Simulation summary

compound; symmetry; case; theory; remark; result; experiment
tetragonal PbZrCa2O6; P4/mmm; -; rSCAN; doubtful: it includes the strain energy of another functional's geometry; formation energy per atom -2.58 eV/atom; -
cubic perovskite PbSnO3; Pm-3m; -; DFT (PBE); doubtful; orientationally averaged effective hole mass (harmonic average) 1.479 mₑ; -
monoclinic Ni3CoGe4; Pm; -; PET-OMat-S (machine-learned potential); -; atomic volume 13.5 Å^3/atom; -
LiC6; P6/mmm; +3% biaxial strain in the (0001) plane, other dimensions held; GFN1-xTB (tight binding); -; "near-Fermi-level density of states (DOS, window half-width ≈ 0.2 eV) 0.208 states/eV per atom; energy difference ΔE with respect to the unstrained lattice 51.26 meV/atom; average in-plane stress (tensile positive) 29.91 GPa"; -
orthorhombic Sn2CuAu; Imm2; -; PET-OMat-S (machine-learned potential); -; formation energy per atom -0.12 eV/atom; -
Hg6PAs3; R-3m; -; DFT-LDA; -; Fermi-level density of states 0.497 states/eV per atom; -
hexagonal NbTaN2; P-6m2; -; RPBE; -; "near-Fermi-level density of states (DOS, window half-width ≈ 0.2 eV) 0.193 states/eV per atom; average band velocity magnitude at EF 4.270 10⁵ m/s"; -
CrMoB8; C2/m; -; RPBE; doubtful: it includes the strain energy of another functional's geometry; formation energy per atom -0.20 eV/atom; -
tetragonal ZrSnSe4; I-4; +2% isotropic strain within the (001) plane; r2SCAN meta-GGA; -; strain perpendicular to the (001) plane -2.165 %; -
orthorhombic In7N2P3As2; Imm2; -; PET-OMat-S (machine-learned potential); -; atomic volume 23.9 Å^3/atom; -
monoclinic ZnHg4CdS6; Cm; -; r2SCAN meta-GGA; -; formation energy per atom -0.45 eV/atom; -
ZrNb2MoN4; P2/m; -; PET-OMat-S (machine-learned potential); -; atomic volume 11.2 Å^3/atom; -
monoclinic SnGe3S2Se2; Pm; +2.4% [010] uniaxial strain; rev-vdW-DF2; -; "longest center-to-vertex distance in the Ge coordination polyhedron 2.636 Å; average strain perpendicular to the loading direction -1.000 %"; -
ilmenite NaSbO3; R-3; +1% biaxial strain in the (0001) plane; DFT-LDA; -; atomic volume 12.9 Å^3/atom; unstrained NaSbO3 (R-3): volume 12.92 Å³/atom (diffraction)
rhombohedral Si2CGe; R3m; +0.8% isotropic strain within the (0001) plane; GFN1-xTB (tight binding); -; "near-Fermi-level density of states (DOS, window half-width ≈ 0.2 eV) 0.102 states/eV per atom; energy difference ΔE with respect to the unstrained lattice 1.215 meV/atom; average in-plane stress (tensile positive) 1.519 GPa"; -
AuCdIn8; C222; -; r2SCAN meta-GGA; doubtful: it includes the strain energy of another functional's geometry; formation energy per atom -0.06 eV/atom; -
hcp Ni; -; ferromagnetic (0001) planes stacked antiferromagnetically; DFT (PBEsol); -; "largest on-site spin moment 0.190 μ_B; energy with respect to the ferromagnetically initialized state 51.82 meV per Ni atom"; Ni (Fm-3m): ordered moment 0.62 μB (for Ni, neutron scattering)
W2SSe3; -; two-dimensional (2D) nanosheet; PBE+SOC; doubtful; ionisation energy 5.15 eV; -
monoclinic TiGe3O8; C2/m; -; r2SCAN meta-GGA; -; "shortest O–neighbor distance in the first coordination shell 1.877 Å; longest center-to-vertex distance in the O coordination polyhedron 1.973 Å"; -
trigonal PtSnSe4; P-3m1; +1% [11-20] uniaxial strain; DFT-LDA; -; near-Fermi-level density of states (DOS, window half-width ≈ 0.2 eV) 0.202 states/eV per atom; -
trigonal SnGeSi2O8; P3; -; r2SCAN+D3(BJ); -; average electron effective mass 0.59 mₑ; -
monoclinic Zn6Cd2S6TeSe; Pm; -; DFT-LDA; -; average electron effective mass 0.12 mₑ; -
Ta3Al3C5; P63/mmc; -; rSCAN; -; near-Fermi-level density of states (DOS, window half-width ≈ 0.4 eV) 0.244 states/eV per atom; -
Nb3VCN3; Pmm2; +2% uniaxial strain along [010]; PET-OMAD-S (machine-learned potential); -; atomic volume 10.3 Å^3/atom; -